Computed values

formula & symmetry & case & functional & remark & result & lab value \\
\hline
TaVNi$_{12}$In$_{2}$ & I4/mmm & - & DFT-PBEsol & - & enthalpy of formation -0.25 eV/atom & - \\
Sr2AlNbO6 & P4/mmm & +2% uniaxial strain along [001] & hybrid DFT (HSE06) & - & mean transverse strain ε$_{trans}$ -0.442 % & - \\
SrBi$_{2}$O$_{4}$ & C2/m & - & DFT (LDA) & - & computed direct gap E$_{g}$,dir 2.635 eV & - \\
Ti$_{3}$Ir$_{3}$Ge$_{2}$Si & P$\bar{6}$2m & - & PBEsol+DMFT & - & maximum PM-phase persistent d-shell moment 0.195 μB; largest instantaneous d-shell magnetic moment 1.610 μB; quasiparticle mass enhancement 1/Z 1.153 & - \\
PbCd$_{2}$HgSe$_{4}$ & Ama2 & - & DFT-PBEsol & - & effective mass of electrons 0.33 m0 & - \\
GaInO$_{3}$ & R3m & - & DFT-PBEsol & doubtful & static relative permittivity 22.8 & - \\
Ag$_{3}$Cu$_{2}$NiIn$_{2}$ & R3m & P = 5 GPa & DFT (r2SCAN) & - & volumetric strain -3.904 % & - \\
NiSnSe3 & C2/m & - & r2SCAN+rVV10 & - & effective mass of electrons 0.43 m0 & - \\
N & Immm & P = 3 GPa & HSE06+D3 & doubtful: two programs disagree under rev-vdW-DF2 & c 4.419 angstrom; volumetric strain -26.29 % & - \\
chalcopyrite AgAlSe$_{2}$ & - & +1% isotropic strain within the (001) plane & mTASK & - & computed energy gap 3.03 eV & unstrained AgAlSe2 (I-42d): band gap = 2.55 eV \\
TiMo2TaSi4 & Pmm2 & +1.2% biaxial strain in the (100) plane & DFT (r2SCAN) & doubtful & N(E) within ~0.2 eV of E$_{F}$ 0.404 states/eV per atom; E$_{strain}$ 3.474 meV per atom & - \\
YHfN$_{2}$ & R$\bar{3}$m & - & PET-OMat-S (machine-learned potential) & - & lowest ω$_{opt}$(Γ) (< 0 if imaginary) 131.9 cm⁻¹ & - \\
Rb$_{2}$AgLaCl$_{6}$ & Fm$\bar{3}$m & -1.5% isotropic strain within the (110) plane & DFT (r2SCAN) & - & ρ 3.271 g cm⁻³; average nearest-neighbor distance 2.894 angstrom; min. Ag–1NN distance 2.632 angstrom; longest Ag–neighbour distance in the first coordination sphere 2.708 angstrom; lattice strain perpendicular to the (110) planes 1.936 % & - \\
CoNi2In & I-4m2 & - & r2SCAN+rVV10 & - & N(E) within ~0.2 eV of E$_{F}$ 1.237 states/eV per atom; average v$_{F}$ 1.920 10⁵ m/s; spin polarisation of the electronic states near the Fermi level -72.06 %; largest on-site spin moment 1.753 μB & - \\
MgGe$_{2}$Sn$_{2}$O$_{5}$ & Cm & - & DFT-PBEsol & doubtful: the cell's symmetry or starting geometry may have kept it from a lower structure & enthalpy of formation -1.48 eV/atom & - \\
Sc2S & P-3m1 & - & r2SCAN+rVV10 & - & cell volume per atom 20.7 Å3/atom & - \\
Zr2Ta2NbCo & C2/m & -1% uniaxial strain along [001] & PET-OMAD-S (machine-learned potential) & - & E$_{strain}$ 0.615 meV per atom; uniaxial stress σ (positive in tension) -1.083 GPa & - \\
PbSn$_{4}$S$_{5}$ & C2/m & - & DFT-PBEsol & - & cell volume per atom 24.1 Å3/atom & - \\
CrGaB2O6 & R-3 & +0.75% uniaxial strain along [0001] & DFT-PBEsol & doubtful & effective mass of electrons 2.48 m0 & - \\
MgZn$_{5}$Se$_{4}$Te$_{2}$ & P31m & - & SevenNet-l3i5 (machine-learned potential) & - & polycrystalline shear modulus in the Voigt-Reuss-Hill approximation 17.96 GPa; aggregate Young's modulus Y (VRH) 48.08 GPa; elastic stiffness constant C$_{11}$ 73.69 GPa; elastic stiffness constant C$_{12}$ 40.56 GPa; elastic stiffness constant C$_{13}$ 30.99 GPa; elastic stiffness constant C$_{33}$ 94.60 GPa & - \\
Zr$_{2}$CoN$_{2}$ & I4/mmm & - & MACE-MPA-0 (machine-learned potential) & - & polycrystalline shear modulus in the Voigt-Reuss-Hill approximation 111.9 GPa; aggregate Young's modulus Y (VRH) 289.6 GPa; elastic stiffness constant C$_{11}$ 392.9 GPa; elastic stiffness constant C$_{12}$ 212.8 GPa; elastic stiffness constant C$_{13}$ 122.8 GPa; elastic stiffness constant C$_{33}$ 406.8 GPa & - \\
Ba$_{2}$CdSe$_{2}$F$_{2}$ & P$\bar{4}$m2 & - & DFT (r2SCAN) & - & B$_{0}$ 49 GPa & - \\
IrNi$_{2}$Si$_{4}$ & R$\bar{3}$m & - & hybrid DFT (HSE06) & - & N(E) within ~0.2 eV of E$_{F}$ 0.231 states/eV per atom; polycrystalline shear modulus in the Voigt-Reuss-Hill approximation 70.14 GPa; aggregate Young's modulus Y (VRH) 186.3 GPa; elastic stiffness constant C$_{11}$ 253.0 GPa; elastic stiffness constant C$_{12}$ 180.3 GPa; elastic stiffness constant C$_{13}$ 94.33 GPa & - \\
Sc$_{3}$RhCo$_{2}$ & I4/mmm & I4/mmm ordered phase, 67% dissimilar pairs & DFT (r2SCAN) & - & spin polarisation of the electronic states near the Fermi level 14.50 %; largest on-site spin moment 1.105 μB & - \\
TiFe$_{3}$Cd$_{2}$ & P4/mmm & - & PET-OMat-S (machine-learned potential) & - & cell volume per atom 15.4 Å3/atom & - \\
C$_{22}$H$_{32}$Te$_{4}$ & P$\bar{1}$ & - & r2SCAN+D3(BJ)-ATM & - & cell volume per atom 10.4 Å3/atom & - \\
Rh$_{2}$CoGe & I4/mmm & using the Rh$_{2}$CoPb cell parameters & DFT (r2SCAN) & doubtful: it relaxed to a cell whose proportions differ from the given one's by over 8% & elastic stiffness constant C$_{33}$ 93.43 GPa; elastic stiffness constant C$_{44}$ 42.25 GPa; largest on-site spin moment 2.174 μB & - \\
KRuO$_{3}$ & P2$_{1}$/c & - & DFT-PBEsol & doubtful: the cell isn't fully relaxed & computed energy gap 0.00 eV & - \\
SrNiZnSi & R3m & - & r2SCAN-L & doubtful: it includes the strain energy of another functional's geometry & enthalpy of formation -0.37 eV/atom & - \\
CoPt$_{2}$Ni & P4/mmm & - & PET-OMat-S (machine-learned potential) & - & cell volume per atom 13.4 Å3/atom & - \\
Cd$_{2}$IrO$_{4}$ & P2/m & using the Mn$_{2}$IrO$_{4}$ cell parameters & DFT (r2SCAN) & - & B$_{0}$ 221 GPa & - \\
ordered CdS$_{0.75}$Se$_{0.25}$ & P3m1 & - & DFT-PBEsol & - & enthalpy of formation -0.60 eV/atom & - \\